Q: What does DFT-LDA give for rhombohedral SnGe (tin germanide) in R-3m (+2% biaxial strain in the (0001) plane)?
A: The volume is 28.3 Å³ per atom.

Task: estimate the r²SCAN result for monoclinic intermetallic AgIn in Pm (+1.6% biaxial strain in the (001) plane, other dimensions held).
Answer: mean distance to the nearest neighbour 2.909 Å, shortest distance from In to its first shell of neighbours 2.890 Å and longest distance from In to its first shell of neighbours 4.134 Å

Q: What does r²SCAN give for tetragonal WGeSi in I4mm?
A: The volume is 14.2 Å³ per atom.

Task: estimate the PET-OMat-S (machine-learned potential) result for tetragonal Al4Te (aluminum telluride) in P4_2/nmc.
Answer: energy of formation 0.22 eV per atom

Task: estimate the optB88-vdW result for monoclinic W2Nb2Se7Te in Pm.
Answer: energy of formation -0.64 eV per atom

Task: estimate the rev-vdW-DF2 result for hexagonal SnNbTe4 (tin niobium telluride) in P-6m2.
Answer: energy of formation -0.17 eV per atom

Task: estimate the CHGNet 0.3.0 (machine-learned potential) result for trigonal W2MoO9 (tungsten molybdenum oxide) in P-3m1 (-1.6% uniaxial strain along [0001]).
Answer: energy relative to the unstrained cell 1.499 meV/atom and uniaxial stress, positive in tension -2.079 GPa

Task: estimate the HSE result for wurtzite cadmium telluride in P6_3mc.
Answer: calculated smallest direct gap 1.403 eV
In the lab, CdTe (wurtzite, P63mc) shows a band gap of 1.53 eV (nanostructure, micro-photoluminescence).

Q: What does HSEsol give for NiAs-type chromium monotelluride (-3% biaxial strain in the (0001) plane)?
A: The calculated band gap is 0.00 eV.
Measurements on unstrained CrTe (B8_1 (NiAs type), P63/mmc) find a band gap of 0 eV (metallic, no gap).

Task: estimate the GGA-PBEsol result for PbGe in F-43m.
Answer: volume 31.4 Å³ per atom

Task: estimate the GGA-PBE result for rhombohedral TaNb3N4 (tantalum niobium nitride) in R-3m (at 8 GPa).
Answer: density of states within about 0.2 eV of the Fermi level 0.442 states/eV per atom

Q: What does WC give for cubic rubidium telluride?
A: The calculated smallest direct gap is 2.167 eV.

Q: What does GGA-PBEsol give for Si2N2O in Cmc21 (+3% biaxial strain in the (001) plane)?
A: The mean in-plane stress, positive in tension is 10.66 GPa.

Task: estimate the PET-OMat-S (machine-learned potential) result for a 2D sheet of stannic oxide (+2% uniaxial strain in its plane, at right angles to a shortest lattice vector, other dimensions held).
Answer: energy relative to the unstrained cell 4.521 meV/atom and uniaxial stress, positive in tension 2.359 N/m

Q: What does revPBE+D3(BJ) give for NaInO2 in R-3m (remark: doubtful)?
A: The hole mass (harmonic mean over directions) is 1.533 m_e.

Task: estimate the PET-MAD-S 1.6 (machine-learned potential) result for orthorhombic TiVGe2 (titanium vanadium germanide) in Pmmm (remark: without LO-TO splitting).
Answer: top optical phonon 357 cm⁻¹

Q: What does PBE+D3(BJ) give for NbSe2 in R-3m?
A: The calculated band gap is 0.00 eV.
In the lab, NbSe2 (2H, P63/mmc) shows a band gap of 0 eV (a metal, no gap).

Task: estimate the GGA-PBE result for tetragonal intermetallic MnFe6Co in I4/mmm.
Answer: density of states within about 0.4 eV of the Fermi level 0.982 states/eV per atom, spin polarisation near the Fermi level 30.89 %, largest spin moment on one atom 2.291 μB and energy relative to the P4/mmm order with 0% unlike pairs 13.03 meV/atom

Task: estimate the EAM (force field) result for tetragonal intermetallic Fe2Co3Au3 in P4mm (remark: doubtful: it relaxed to a cell whose proportions differ from the given one's by over 8%).
Answer: elastic constant C44 83.97 GPa, Poisson's ratio (Hill average) 0.384, longitudinal speed of sound in a polycrystal 4.099 km/s, transverse speed of sound in a polycrystal 1.780 km/s and elastic Debye temperature 252.5 K

Task: estimate the r²SCAN result for tetragonal AgScTa2O7 (silver scandium tantalum oxide) in P4/mmm.
Answer: calculated band gap 1.76 eV

Q: What does GGA-PBEsol give for Cd3ZnS3Se in Imm2?
A: The energy of formation is -0.65 eV per atom.

Task: estimate the GLLB-SC result for cubic potassium hexabromostannate (remark: doubtful).
Answer: hole mass (harmonic mean over directions) 1.258 m_e

Task: estimate the GGA-PBEsol result for trigonal WMoN2 (tungsten molybdenum nitride) in P-3m1 (+1.5% uniaxial strain along [0001]).
Answer: density of states within about 0.2 eV of the Fermi level 0.461 states/eV per atom and mean Fermi velocity 7.188 10⁵ m/s

Q: What does r²SCAN give for hexagonal intermetallic SrAlSn in P6_3/mmc (on the lattice of SrGaSn)?
A: The mean distance to the nearest neighbour is 2.926 Å and the mean distance from the Al site to its 7 nearest neighbours is 3.054 Å.

Task: estimate the SCAN result for rhombohedral RuIr3O8 (ruthenium iridium oxide) in R-3 (remark: doubtful: it includes the strain energy of another functional's geometry).
Answer: energy of formation -0.93 eV per atom

Task: estimate the GGA-PBE result for cubic palladium in Fm-3m (at 20 GPa).
Answer: volume 14.0 Å³ per atom
As measured, Pd (Fm-3m) at ambient pressure has a volume of 14.75 Å³/atom (diffraction).

Task: estimate the PW91 result for a 2D sheet of Ge2WCrTe6 (+1.2% biaxial strain in its plane).
Answer: density of states within about 0.2 eV of the Fermi level 0.775 states/eV per atom, spin polarisation near the Fermi level -10.18 % and largest spin moment on one atom 2.937 μB

Task: estimate the PET-MAD-S 1.6 (machine-learned potential) result for orthorhombic ScGaTe2H2 in Pmm2.
Answer: lowest optical phonon at the zone centre (negative if imaginary) -68.55 cm⁻¹

Q: What does MACE-MPA-0 (machine-learned potential) give for cubic platinum diselenide in Pa-3?
A: The volume is 20.0 Å³ per atom.
In experiments on PtSe2 (P-3m1), the volume is 20.18 Å³/atom (diffraction).

Q: What does r²SCAN give for cubic intermetallic TaAl2 in Fm-3m?
A: The volume is 20.2 Å³ per atom.

Task: estimate the PET-OMat-S (machine-learned potential) result for trigonal GaAlN2 (gallium aluminum nitride) in P3m1 (-0.8% biaxial strain in the (0001) plane).
Answer: volume 11.0 Å³ per atom

Task: estimate the MACE-MPA-0 (machine-learned potential) result for monoclinic Mn2FeO3 (manganese iron oxide) in P2/m.
Answer: volume 11.5 Å³ per atom